| crystal | space group | functional | remark | bulk over shear modulus | longitudinal sound speed [km/s] | transverse sound speed [km/s] | mean sound speed [km/s] | Debye temperature [K] | minimum lattice thermal conductivity [W/(m K)] | lab value |
|---|---|---|---|---|---|---|---|---|---|---|
| zinc-blende BiGa | - | r2SCAN+rVV10 | metallic, and in good metals electrons carry most of the heat | 1.84 | 3.25 | 1.83 | 2.03 | 192 | 0.38 | - |
| PdNiNb | #63 | r2SCAN | metallic, and in good metals electrons carry most of the heat | 2.80 | 5.59 | 2.75 | 3.09 | 380 | 1.1 | - |
| AlAu2Cu4 | #65 | r2SCAN | metallic, and in good metals electrons carry most of the heat | 3.34 | 4.12 | 1.91 | 2.15 | 264 | 0.75 | - |
| In2Pd9Sb | #123 | r2SCAN | metallic, and in good metals electrons carry most of the heat | 3.45 | 4.46 | 2.04 | 2.30 | 271 | 0.75 | - |
| Sn2NbZr3C2 | #156 | r2SCAN | metallic, and in good metals electrons carry most of the heat | 1.77 | 5.80 | 3.29 | 3.66 | 420 | 1.0 | - |
| Au4AgLa | #216 | r2SCAN | metallic, and in good metals electrons carry most of the heat | 5.53 | 3.20 | 1.22 | 1.38 | 151 | 0.42 | - |
| C5H6LiN3O3 | P21/c | r2SCAN+rVV10 | - | 1.89 | 4.90 | 2.73 | 3.04 | 442 | 1.4 | - |
| WTe2 | #160 | r2SCAN+rVV10 | - | 1.37 | 2.88 | 1.75 | 1.93 | 195 | 0.41 | WTe2 (Pmn21): Debye temperature = 134 K (from the heat capacity) |
| ordered CdTe0.25Se0.75 | #25 | r2SCAN+rVV10 | - | 3.56 | 3.51 | 1.58 | 1.79 | 171 | 0.39 | - |
| CaLiGe | #62 | r2SCAN | metallic, and in good metals electrons carry most of the heat | 1.58 | 4.90 | 2.87 | 3.18 | 341 | 0.77 | - |
| C8H10CdK2N2 | C2/c | r2SCAN+rVV10 | - | 2.02 | 3.21 | 1.75 | 1.96 | 245 | 0.66 | - |
| C18H28Cl4N4O10S2Zn | #2 | r2SCAN+rVV10 | - | 3.07 | 3.41 | 1.63 | 1.83 | 253 | 0.80 | - |
| MnF4 | P21/c | r2SCAN+U+rVV10 | - | 1.34 | 3.89 | 2.38 | 2.63 | 345 | 0.94 | - |
| MgCs3H5 | #140 | r2SCAN | - | 1.44 | 2.71 | 1.63 | 1.80 | 185 | 0.39 | - |
| GaRh6Ti | #123 | r2SCAN | metallic, and in good metals electrons carry most of the heat | 2.27 | 5.96 | 3.14 | 3.51 | 435 | 1.2 | - |
| RhSbTe4 | P2/m | r2SCAN+rVV10 | metallic, and in good metals electrons carry most of the heat | 2.15 | 3.34 | 1.79 | 2.00 | 198 | 0.43 | - |